{"formula": "trigonal Hf2Ti2C", "sg": "No. 164", "xc": "HSEsol", "bulk modulus [GPa]": 137}
{"formula": "PtAlGe", "sg": "F-43m", "xc": "PET-MAD-S 1.6 (machine-learned potential)", "V/N [Å³/atom]": 17.3}
{"formula": "orthorhombic SrAuP", "sg": "No. 63", "xc": "r²SCAN", "V/N [Å³/atom]": 23.1}
{"formula": "tetragonal MoGe", "sg": "No. 129", "xc": "r²SCAN", "θ_D from elastic constants [K]": 498.9}
{"formula": "triclinic Zn2GeSiSbP3", "sg": "No. 1", "xc": "r²SCAN", "calculated bandgap [eV]": 1.05}
{"formula": "hexagonal Ni2Co3Pd", "sg": "No. 187", "case": "-1.5% (11-20) biaxial strain", "xc": "HSE", "calculated bandgap [eV]": 0.00}
{"formula": "rhombohedral KAg2BiCl6", "sg": "No. 148", "xc": "r²SCAN", "V/N [Å³/atom]": 30.9}
{"formula": "Zr2TiNbN4", "sg": "P3m1", "xc": "GGA-PBEsol", "formation energy [eV/atom]": -1.68}
{"formula": "monoclinic strontium carbodiimide", "sg": "No. 12", "xc": "HSE06+BSE", "E_B of the lowest-lying direct exciton [eV]": 1.010, "n at 589 nm including e–h interaction": 1.847}
{"formula": "tetragonal La4Ag2O", "sg": "No. 139", "xc": "HSE", "elastic stiffness coefficient c33 [GPa]": 86.41, "elastic stiffness coefficient c44 [GPa]": 14.10, "ν (Hill average)": 0.352, "longitudinal sound speed in the polycrystalline material [km/s]": 3.561, "transverse sound velocity v_t of the polycrystalline aggregate [km/s]": 1.702, "θ_D from elastic constants [K]": 188.4}
{"formula": "orthorhombic CdZnO2", "sg": "No. 31", "xc": "r²SCAN", "V/N [Å³/atom]": 13.7}
{"formula": "trigonal Pb5Ge4Si3", "sg": "No. 156", "xc": "PET-OMat-S (machine-learned potential)", "V/N [Å³/atom]": 29.9}
{"formula": "orthorhombic PbCdTe2", "sg": "No. 26", "xc": "HSE", "calculated bandgap [eV]": 1.42}
{"formula": "tetragonal Ca2ScTaO6", "sg": "No. 123", "xc": "GGA-PBEsol", "formation energy [eV/atom]": -3.15}
{"formula": "orthorhombic ZnCd2O3", "sg": "No. 36", "xc": "mTASK", "electron band mass [m_e]": 0.18}
{"formula": "ThCr2Si2-type SrCo2Si2", "xc": "SOGGA", "N(E) within ~0.2 eV of E_F [states/eV per atom]": 0.454}
{"formula": "In2Al5P4As3", "sg": "R3m", "xc": "AM05", "calculated bandgap [eV]": 0.76}
{"formula": "orthorhombic BiMoN3", "sg": "No. 63", "case": "-2% (001) biaxial strain", "xc": "r²SCAN", "V/N [Å³/atom]": 14.2}
{"formula": "orthorhombic Ac2Lu2TeS5", "sg": "No. 38", "xc": "HSE", "formation energy [eV/atom]": -2.22}
{"formula": "AgPt5", "sg": "P4/mmm", "case": "on the lattice of AgAl5", "xc": "GGA-PBEsol", "e-ph resistivity at 300 K (I ∥ ab) [micro-ohm cm]": 15.86, "phonon-induced electrical resistivity in the c direction at 300 K [micro-ohm cm]": 27.79, "electron-phonon coupling strength λ": 0.518, "electronic MFP λ_e (T = 300 K) [nm]": 5.822}
{"formula": "orthorhombic W2IrNi", "sg": "No. 47", "xc": "PET-OMat-S (machine-learned potential)", "remark": "without LO-TO splitting", "highest optical phonon frequency at Γ [cm-1]": 234}
{"formula": "hexagonal Nb2MoAlC2", "sg": "No. 186", "xc": "N12", "V/N [Å³/atom]": 12.7}
{"formula": "YInO3", "sg": "Pnma", "case": "at 3 GPa", "xc": "HSE", "V/N [Å³/atom]": 12.6, "experimental value": "YInO3 (P63cm) at ambient pressure: volume = 13.86 Å³/atom (diffraction)"}
{"formula": "tetragonal Ba4H4AtCl3", "sg": "No. 107", "xc": "SCAN+rVV10", "m_h* (harmonic average over directions) [m_e]": 0.998, "ΔH_mix relative to BaHAt (P4/nmm) and BaHCl (P4/nmm) [meV per atom]": 46.03}